Li2NbVO6 in R3, #146
functional: DFT-PBEsol
remark: doubtful
electron effective mass: 3.35 m_e

Al2CS in R3m, #160, under biaxial strain of -3.6% in the (0001) plane, other dimensions fixed
functional: DFT-PBE
lowest optical phonon at the zone centre (negative if imaginary): 138.4 cm⁻¹
mean electronic relative permittivity: 7.092

Fe2CoNi in P2/m, #10
functional: DFT-PBEsol
density of states within about 0.2 eV of the Fermi level: 0.986 states/eV per atom
mean Fermi velocity: 2.659 10⁵ m/s
spin polarisation near the Fermi level: -61.66 %
largest spin moment on one atom: 2.523 μB

CdZnO2 in P3m1, #156
functional: DFT-HSE06
calculated band gap: 1.08 eV

Mg4Ta2Se9 in P-3c1
functional: DFT-PBEsol
electron effective mass: 0.26 m_e

face-centered cubic nickel
functional: LAK
magnetic moment: 0.78 μB/atom
lab value: saturation moment per atom = 0.6 μB (bulk)

NbV3O8 in Cm, #8, opposite spins on successive (010) layers
functional: DFT-PBE
magnetic moment: 0.00 μB/atom

Cd2STe in P3m1, #156, P3m1 atomic arrangement with 38% mixed pairs
functional: PBE+D3(BJ)
energy relative to the P3m1 order with 25% unlike pairs: 1.317 meV/atom

PdNiGe2 in Pmn2_1, #31, +5.4% shear, axes [100] and [001]
functional: DFT-PBEsol
density of states within about 0.2 eV of the Fermi level: 0.322 states/eV per atom
energy relative to the unstrained cell: 9.262 meV/atom
shear stress: 3.733 GPa

titanium monoselenide in P6_3/mmc, #194, -2.4% biaxial strain parallel to (0001)
functional: WC
density of states within about 0.2 eV of the Fermi level: 0.453 states/eV per atom

MgZn3S3Se in P3m1, #156
functional: PET-OMat-S (machine-learned potential)
remark: without LO-TO splitting
highest zone-center phonon: 351 cm-1

boron nitride in Fmm2, #42
functional: rVV10
hole mass (harmonic mean over directions): 0.946 m_e

Na2SrV4O12 in P4/nbm, #125, -1.5% uniaxial deformation along [110]
functional: DFT-PBE
calculated smallest direct gap: 2.984 eV

HfZrMo2N4 in Pmm2, +1% biaxial strain in the (001) plane
functional: DFT-r2SCAN
density of states within about 0.2 eV of the Fermi level: 0.247 states/eV per atom
energy relative to the unstrained cell: 4.120 meV/atom
mean in-plane stress, positive in tension: 6.059 GPa

Ti2NbCN2 in Amm2
functional: DFT-r2SCAN
volume: 10.1 Å³/atom

calcium titanate in P4mm, #99
functional: AM05
volume: 11.6 Å³/atom
lab value: CaTiO3 (Pnma): volume = 11.18 Å³/atom (diffraction)

L10 CoPt in P4/mmm, #123, external pressure of 3 GPa
functional: DFT-r2SCAN
magnetic moment: 1.21 μB/atom
lab value: CoPt (P4/mmm) at ambient pressure: net moment = 1.2 μB/atom

Sb2S2Te in I4/mmm, #139
functional: rSCAN
calculated band gap: 0.00 eV

CsCuTiN2 in P-4m2, #115
functional: DFT-PBEsol
volume: 17.3 Å³/atom

Bi4S3Te3, atomically thin sheet, in-plane uniaxial ε = +3%, ⊥ shortest lattice translation
functional: DFT-PBEsol
remark: doubtful
electron affinity: 4.53 eV

HfSnS2Te2, sheet, +1.5% uniaxial strain in its plane, at right angles to a shortest lattice vector
functional: PET-OMat-S (machine-learned potential)
energy relative to the unstrained cell: 0.079 meV/atom
uniaxial stress, positive in tension: -0.095 N/m

Nb2CAs MAX phase, +1.2% biaxial strain parallel to (0001)
functional: DFT-r2SCAN
density of states within about 0.2 eV of the Fermi level: 0.315 states/eV per atom
energy relative to the unstrained cell: 4.386 meV/atom
mean in-plane stress, positive in tension: 4.153 GPa

ReSSe in P-1, #2, under biaxial strain of +2% in the (001) plane, other dimensions fixed
functional: PET-OMat-S+D3(BJ) (machine-learned potential)
energy relative to the unstrained cell: 13.82 meV/atom
mean in-plane stress, positive in tension: 5.471 GPa

SrCaTi2O6 in I-42m, at 6 GPa
functional: PET-MAD-S 1.6+D3(BJ) (machine-learned potential)
volume: 11.1 Å³/atom